| crystal | space group | system | theory | remark | result | measured |
|---|---|---|---|---|---|---|
| NaGeN | P63mc | - | r2SCAN | - | K0 78 GPa | - |
| ThFe4Sb12 | Im-3 | - | DD-r²SCANH with spin-orbit coupling | - | minimum direct energy gap less the fundamental gap with the dielectric-dependent hybrid DD-r²SCANH 0.26 eV | - |
| calcium zinc aluminum germanide (CaZnAlGe2) | P3m1 | spin-orbit: if heavy | r²SCAN with the coupling to phonons | - | r2SCAN electronic specific heat coefficient γ, including any spin-orbit correction 5.68 mJ/(mol K²) | - |
| dysprosium gold antimonide (Dy3Au3Sb4) | I-43d | - | r2SCAN | - | mean linear thermal expansion coefficient at 300 K within the full quasi-harmonic approximation (r2SCAN) 14.7 ppm/K; absolute ratio of negative- to positive-Grüneisen mode contributions to thermal expansion at 300 K, calculated with r²SCAN 0.00 % | - |
| copper tantalum oxide (Cu2Ta4O11) | C2 | (001) facet | r²SCAN+U | may be polar | γ_surf 1.25 J m⁻² | - |
| intermetallic Ti6Os5Cd | P4/mmm | - | r2SCAN | - | K0 209 GPa | - |
| CuAsTeSe | C2/m | - | r²SCAN+rVV10 | - | formation energy -0.08 eV/atom | - |
| 3R-tungsten disulfide | - | - | rev-vdW-DF2 | - | volume per atom 18.0 Å3/atom | volume = 17.74 Å³/atom (diffraction) |